Computed values

[CHGNet 0.3.0 (machine-learned potential)] Ni2CuSn (Amm2), at 1.5 GPa: volume = 13.2 Å³ per atom [measured: Ni2CuSn (Fm-3m) at ambient pressure: volume = 13.05 Å³/atom (diffraction)]
[PET-OMAD-S (machine-learned potential)] Bi5SbS9, two-dimensional (2D) nanosheet, both in-plane lattice constants changed by +1%: energy relative to the unstrained cell = 1.299 meV/atom, mean in-plane stress, positive in tension = 0.746 N/m
[LDA+SOC] BaZrSi2 (Amm2, No. 38): density of states at the Fermi level = 0.622 states/eV per atom, mean Fermi velocity = 3.206 10⁵ m/s
[GGA-PBEsol] MnCoSb4 (P2/m, No. 10): net moment = 0.31 μB per atom